Task: estimate the r2SCAN result for Ga6MnN6V11 (space group P31m).
Answer: site magnetic moment (max.) 3.15 Bohr magnetons, magnetic polarization J 0.00 T, magnitude of the spin polarisation of the Fermi-level density of states 0.00 % and energy by which FM order is favored over the best competing order -6 meV per magnetic atom

Task: estimate the r2SCAN+U result for O5PV2 (space group I41/amd).
Answer: site magnetic moment (max.) 1.92 Bohr magnetons, magnetic polarization J 0.65 T and magnitude of the spin polarisation of the Fermi-level density of states 100 %
Experimentally, O5PV2 (C2/c) has an ordered moment of 1.2 μB (single crystal, for V, 4 K, single-crystal neutron diffraction). Experimentally, VP0.5O2.5 (alloy, C2/c) has a saturation moment per atom of 0.0675 μB (2 K, magnetisation).

Task: estimate the r2SCAN result for Co3Ge4MnNi4 (space group P-3m1).
Answer: site magnetic moment (max.) 3.56 Bohr magnetons, magnetic polarization J 0.00 T, magnitude of the spin polarisation of the Fermi-level density of states 0.00 % and energy by which FM order is favored over the best competing order -37 meV per magnetic atom

Task: estimate the r2SCAN result for Fe2MoRu3 (space group R-3m).
Answer: site magnetic moment (max.) 2.91 Bohr magnetons, magnetic polarization J 0.39 T, magnitude of the spin polarisation of the Fermi-level density of states 28 % and energy by which FM order is favored over the best competing order -74 meV per magnetic atom

Task: estimate the r2SCAN result for AlBe6Fe6 (space group R-3m).
Answer: site magnetic moment (max.) 2.81 Bohr magnetons, magnetic polarization J 1.33 T, magnitude of the spin polarisation of the Fermi-level density of states 7 % and energy by which FM order is favored over the best competing order 97 meV per magnetic atom

Q: What does r2SCAN give for BiCrTi5V (space group Pmm2)?
A: The site magnetic moment (max.) is 3.14 Bohr magnetons, the magnetic polarization J is 0.00 T and the magnitude of the spin polarisation of the Fermi-level density of states is 0.00 %.

Q: What does r2SCAN+rVV10 give for Cu2Ni3S4 (space group P321)?
A: The site magnetic moment (max.) is 1.23 Bohr magnetons, the magnetic polarization J is 0.00 T and the magnitude of the spin polarisation of the Fermi-level density of states is 0.00 %.

Q: What does r2SCAN+U give for NiO4U (space group I41md)?
A: The site magnetic moment (max.) is 1.69 Bohr magnetons, the magnetic polarization J is 0.00 T and the energy by which FM order is favored over the best competing order is -3 meV per magnetic atom.

Q: What does r2SCAN give for CrGa4Ge (space group I4/mcm)?
A: The site magnetic moment (max.) is 2.59 Bohr magnetons, the magnetic polarization J is 0.00 T, the magnitude of the spin polarisation of the Fermi-level density of states is 0.00 % and the energy by which FM order is favored over the best competing order is -50 meV per magnetic atom.

Task: estimate the r2SCAN+rVV10 result for B2CO6Sb (space group P1).
Answer: site magnetic moment (max.) 0.13 Bohr magnetons, magnetic polarization J 0.00 T and energy by which FM order is favored over the best competing order 53 meV per magnetic atom

Task: estimate the r2SCAN+rVV10 result for CrPdSe3 (space group P-31m) (remark: the magnetic order is undecided).
Answer: site magnetic moment (max.) 3.05 Bohr magnetons, magnetic polarization J 0.06 T, magnitude of the spin polarisation of the Fermi-level density of states 23 % and energy by which FM order is favored over the best competing order -108 meV per magnetic atom

Task: estimate the r2SCAN result for F6KMn (space group R-3) (remark: the magnetic order is undecided).
Answer: site magnetic moment (max.) 1.73 Bohr magnetons, magnetic polarization J 0.22 T and energy by which FM order is favored over the best competing order 1 meV per magnetic atom

Task: estimate the r2SCAN result for STi6 (space group Cmcm).
Answer: site magnetic moment (max.) 1.16 Bohr magnetons, magnetic polarization J 0.00 T, magnitude of the spin polarisation of the Fermi-level density of states 0.00 % and energy by which FM order is favored over the best competing order -35 meV per magnetic atom

Q: What does r2SCAN give for MgCr2S4 (space group Fd-3m)?
A: The site magnetic moment (max.) is 2.80 Bohr magnetons, the magnetic polarization J is 0.53 T and the energy by which FM order is favored over the best competing order is 9 meV per magnetic atom.

Q: What does r2SCAN give for Na3Mn2P3 (space group Imma)?
A: The site magnetic moment (max.) is 3.65 Bohr magnetons, the magnetic polarization J is 0.00 T and the energy by which FM order is favored over the best competing order is -513 meV per magnetic atom.

Task: estimate the r2SCAN+U result for FeO4Zr (space group P2/c).
Answer: site magnetic moment (max.) 3.28 Bohr magnetons, magnetic polarization J 0.00 T and energy by which FM order is favored over the best competing order -13 meV per magnetic atom

Q: What does r2SCAN give for NbCr2C2 (space group R-3m)?
A: The site magnetic moment (max.) is 2.09 Bohr magnetons, the magnetic polarization J is 0.00 T, the magnitude of the spin polarisation of the Fermi-level density of states is 0.00 % and the energy by which FM order is favored over the best competing order is -188.9 meV per magnetic atom.

Task: estimate the r2SCAN result for vanadium monoxide (space group Pmmn).
Answer: site magnetic moment (max.) 2.05 Bohr magnetons, magnetic polarization J 0.00 T and energy by which FM order is favored over the best competing order -455 meV per magnetic atom

Task: estimate the r2SCAN+U result for CFeKO4 (space group P21/c).
Answer: site magnetic moment (max.) 3.88 Bohr magnetons, magnetic polarization J 0.00 T and energy by which FM order is favored over the best competing order -158.4 meV per magnetic atom

Q: What does HSE06 give for SrMn3HfN5 (space group Cmcm)?
A: The site magnetic moment (max.) is 3.55 Bohr magnetons, the magnetic polarization J is 0.00 T and the energy by which FM order is favored over the best competing order is -182 meV per magnetic atom.

Q: What does r2SCAN give for Cr7Ga4Pd (space group P4/mmm)?
A: The site magnetic moment (max.) is 2.79 Bohr magnetons, the magnetic polarization J is 0.00 T and the magnitude of the spin polarisation of the Fermi-level density of states is 0.00 %.

Task: estimate the r2SCAN result for Gd3Lu5O12 (space group R-3) (remark: the magnetic order is undecided).
Answer: site magnetic moment (max.) 6.84 Bohr magnetons, magnetic polarization J 0.00 T and energy by which FM order is favored over the best competing order -2.4 meV per magnetic atom

Task: estimate the r2SCAN+rVV10 result for Nb2Se5Ta (space group C2/m).
Answer: site magnetic moment (max.) 0.73 Bohr magnetons, magnetic polarization J 0.00 T, magnitude of the spin polarisation of the Fermi-level density of states 0.00 % and energy by which FM order is favored over the best competing order -32 meV per magnetic atom

Q: What does PBEsol give for NiPd4Au6 (space group C2/m) (remark: the magnetic order is undecided)?
A: The site magnetic moment (max.) is 0.51 Bohr magnetons, the magnetic polarization J is 0.00 T, the magnitude of the spin polarisation of the Fermi-level density of states is 0.00 % and the energy by which FM order is favored over the best competing order is -1 meV per magnetic atom.

Task: estimate the r2SCAN result for Ba3FeN4Ti (space group P4/nmm) (remark: the magnetic order is undecided).
Answer: site magnetic moment (max.) 1.96 Bohr magnetons, magnetic polarization J 0.00 T, magnitude of the spin polarisation of the Fermi-level density of states 0.00 % and energy by which FM order is favored over the best competing order -1 meV per magnetic atom

Task: estimate the r2SCAN+rVV10 result for BiIrO5Y (space group P-1) (remark: the magnetic order is undecided).
Answer: site magnetic moment (max.) 0.09 Bohr magnetons, magnetic polarization J 0.02 T, magnitude of the spin polarisation of the Fermi-level density of states 35 % and energy by which FM order is favored over the best competing order 0.0 meV per magnetic atom

Q: What does r2SCAN give for NbO4Os (space group P21212)?
A: The site magnetic moment (max.) is 0.43 Bohr magnetons, the magnetic polarization J is 0.00 T and the energy by which FM order is favored over the best competing order is -31 meV per magnetic atom.

Task: estimate the r2SCAN result for CCrMoTa (space group P4/nmm).
Answer: site magnetic moment (max.) 2.94 Bohr magnetons

Q: What does r2SCAN+U give for O6V2Zr (space group Pbca) (remark: the magnetic order is undecided)?
A: The site magnetic moment (max.) is 0.84 Bohr magnetons, the magnetic polarization J is 0.25 T and the energy by which FM order is favored over the best competing order is 0.0 meV per magnetic atom.

Task: estimate the r2SCAN result for O5Ra2Rh (space group Pnma).
Answer: site magnetic moment (max.) 1.13 Bohr magnetons, magnetic polarization J 0.00 T and energy by which FM order is favored over the best competing order -24 meV per magnetic atom

Q: What does r2SCAN+U give for MoO12V5 (space group I41md)?
A: The site magnetic moment (max.) is 1.03 Bohr magnetons, the magnetic polarization J is 0.45 T, the magnitude of the spin polarisation of the Fermi-level density of states is 100 % and the energy by which FM order is favored over the best competing order is 13 meV per magnetic atom.

Task: estimate the r2SCAN result for AgLa2Nb (space group P4/nmm) (remark: the magnetic order is undecided).
Answer: site magnetic moment (max.) 0.30 Bohr magnetons, magnetic polarization J 0.14 T, magnitude of the spin polarisation of the Fermi-level density of states 13 % and energy by which FM order is favored over the best competing order 0.0 meV per magnetic atom